[r2SCAN] W9C4 (tungsten carbide) (R32): volume per atom = 12.8 Å3/atom
[HSE06] BaPtO3 (barium platinate) (P63cm): volume per atom = 15.5 Å3/atom
[r2SCAN] Ca3Ag4I10 (C2/m): volume per atom = 38.8 Å3/atom
[r2SCAN] BaNi3P7 (barium nickel phosphide) (Imm2): volume per atom = 19.1 Å3/atom
[r2SCAN+rVV10] ZnB2Se4 (I-4): volume per atom = 18.5 Å3/atom
[r2SCAN] TaCuSi (tantalum copper silicide) (P4/nmm): volume per atom = 13.8 Å3/atom
[HSE06+D3] PtSe2 (platinum(IV) selenide) (R-3m): volume per atom = 23.5 Å3/atom [experimental value: PtSe2 (P-3m1): volume 20.18 Å³/atom (diffraction)]
[r2SCAN+rVV10] NaNbS2 (sodium niobium sulfide) (P63/mmc): volume per atom = 17.6 Å3/atom [experimental value: volume 17.81 Å³/atom (diffraction)]